Computed values

When VBa2O3N [Pnma] is calculated with r2SCAN, the net magnetic moment μ is 0.00 μ_B/atom.

We ran BEEF-vdW against the same mixture on Be4Ni3Mn [I4/mmm] (compare: mixture) and found that its BEEF-vdW energy relative to the mixture of competing phases is 32 meV per atom.

When vacancy-ordered double perovskite Cs2TeCl6 [Fm-3m] is calculated with HSEsol, the atomic volume is 32.0 A^3/atom. In experiments on it, the volume is 31.69 Å³/atom (diffraction).

When KTaO3 (potassium tantalum oxide) [C2/m] is calculated with r2SCAN, the theoretical band gap E_g is 4.17 eV. In the lab, KTaO3 (Pm-3m) shows a band gap of 3.5 eV (n-type).

When half-Heusler titanium nickel stannide is calculated with HSE06, the net magnetic moment μ is 0.00 μ_B/atom.

We ran r2SCAN on AlMnPt2 [I4/mmm] and found that its theoretical band gap E_g is 0.00 eV.

When Zn5Os [P6_3/mmc] is calculated with r2SCAN, the net magnetic moment μ is 0.00 μ_B/atom.

We ran PBEsol on Pd2ThLu [Amm2] and found that its thermal pressure coefficient at room temperature (PBEsol) is 2.97 MPa/K.

When CuLuSe2 [P3m1] is calculated with HSE06, the theoretical band gap E_g is 2.05 eV.

We ran PBE on rhombohedral rubidium germanium tribromide [R3m] and found that its atomic volume is 37.8 A^3/atom. In the lab, RbGeBr3 (Pna21) shows a volume of 34.80 Å³/atom (diffraction).

We ran HSE06 on VLiN2 [R-3m] and found that its theoretical band gap E_g is 0.27 eV.

We ran r2SCAN on Ga12PdLu4 [Im-3m] and found that its ΔH_f is -0.58 eV/atom.